First-principles data

At the CHGNet 0.3.0 (machine-learned potential) level, LiRuF6 [P312] (+2% biaxial strain in the (11-20) plane) shows an average volume per atom of 13 Å³/atom.
At the GGA-PBEsol level, AgCuGa2Te3S [Cm] shows an average volume per atom of 26 Å³/atom.
According to PET-MAD-S 1.6+D3(BJ) (machine-learned potential), Sn<sub>2</sub>HfGeN<sub>4</sub> [Cm, no. 8] has an average volume per atom of 15 Å³/atom.
According to GGA-PBEsol, CsAuF<sub>6</sub> [R-3m, no. 166] (under biaxial strain of +0.5% in the (0001) plane) has an average volume per atom of 19 Å³/atom.
According to GGA-PBEsol, Lu4SnN2S [P-6m2] has an average volume per atom of 17 Å³/atom.
As measured, unstrained Bi2O2Se (I4/mmm) has a volume of 18.49 Å³/atom (diffraction). According to PET-OMat-S (machine-learned potential), Bi<sub>2</sub>O<sub>2</sub>Se [I4/mmm, no. 139] (-0.5% axial strain in the [100] direction) has an average volume per atom of 19 Å³/atom.
At the r²SCAN level, Al<sub>3</sub>PAsSb [C222, no. 21] (-3% axial strain in the [010] direction) shows an average volume per atom of 24 Å³/atom.
According to GGA-PBEsol, Sc4Rh4Te3S [P-43m] has an average volume per atom of 19 Å³/atom.
At the PET-OMat-S (machine-learned potential) level, Ba<sub>2</sub>IrPdO<sub>6</sub> [Fm-3m, no. 225] (remark: not the ground state) shows an average volume per atom of 14 Å³/atom.
At the CAM-B3LYP level, NaHSe [P2<sub>1</sub>/m, no. 11] shows an average volume per atom of 20 Å³/atom.
At the LDA level, MgZn<sub>2</sub>S<sub>3</sub> [R3m, no. 160] shows an average volume per atom of 20 Å³/atom.
According to optB88-vdW, As<sub>2</sub>TeSeCl<sub>2</sub> [P-1, no. 2] has an average volume per atom of 27 Å³/atom.
According to PET-MAD-S 1.6 (machine-learned potential), LiInSSe [I2<sub>1</sub>2<sub>1</sub>2<sub>1</sub>, no. 24] has an average volume per atom of 24 Å³/atom.
At the GGA-PBEsol level, NbVB<sub>4</sub> [Pmmm, no. 47] (superlattice period 1 + 1) shows an average volume per atom of 8 Å³/atom.
At the GGA-PBEsol level, ordered Ga<sub>0.8</sub>Al<sub>0.2</sub>N [I-4, no. 82] shows an average volume per atom of 11 Å³/atom.
According to OFR2, Ba<sub>2</sub>CrSbSO<sub>5</sub> [I4mm, no. 107] has an average volume per atom of 15 Å³/atom.
At the GGA-PBEsol level, W<sub>2</sub>Al [P-3m1, no. 164] shows an average volume per atom of 15 Å³/atom.
In experiments on Al2O3 (R-3c) at ambient pressure, the volume is 8.47 Å³/atom (diffraction). At the rSCAN level, Al2O3 [P63/mmc] (at 12 GPa) shows an average volume per atom of 9 Å³/atom.
According to r²SCAN-L, PdSe<sub>2</sub>F [C222<sub>1</sub>, no. 20] (+3% axial strain in the [100] direction) has an average volume per atom of 20 Å³/atom.
At the GGA-PBEsol level, ScGeIO<sub>6</sub> [P312, no. 149] shows an average volume per atom of 13 Å³/atom.
According to r²SCAN, Ni2Co3 [R-3m] has an average volume per atom of 11 Å³/atom.
At the HSE06+D3 level, Ca<sub>2</sub>Al<sub>2</sub>Se<sub>5</sub> [P-3m1, no. 164] shows an average volume per atom of 26 Å³/atom.
According to HISS, CaTaN<sub>2</sub> [R-3m, no. 166] has an average volume per atom of 12 Å³/atom.
At the OFR2 level, TiCoSi [P-62m, no. 189] (-1.2% axial strain in the [11-20] direction) shows an average volume per atom of 13 Å³/atom.
According to GGA-PBEsol, Pb<sub>3</sub>Sn<sub>2</sub>SeTe<sub>4</sub> [R-3m, no. 166] has an average volume per atom of 31 Å³/atom.
Measurements on BaNiO3 (P63/mmc) find a volume of 13.20 Å³/atom (diffraction). According to r²SCAN, 2H-BaNiO3 has an average volume per atom of 13 Å³/atom.
Measurements on Mn2AlB2 (Cmmm) find a volume of 9.35 Å³/atom (diffraction). At the GGA-PBEsol level, Mn<sub>2</sub>AlB<sub>2</sub> MAB phase shows an average volume per atom of 9 Å³/atom.
At the MACE-MPA-0 (machine-learned potential) level, GeSiCSn [P3m1, no. 156] shows an average volume per atom of 19 Å³/atom.
At the GGA-PBEsol level, SrInAlSe4 [P4/nbm] shows an average volume per atom of 28 Å³/atom.
At the HISS+SOC level, K<sub>2</sub>NaTa<sub>3</sub>O<sub>9</sub> [P-3m1, no. 164] shows an average volume per atom of 12 Å³/atom.
According to HSE, Ir<sub>2</sub>RhAl<sub>3</sub> [Cmmm, no. 65] (under biaxial strain of -1% in the (001) plane) has an average volume per atom of 13 Å³/atom.
According to HSE06+D3, N [Cmcm, no. 63] (-1.5% axial strain in the [010] direction) (remark: doubtful: two programs disagree under rev-vdW-DF2) has an average volume per atom of 21 Å³/atom.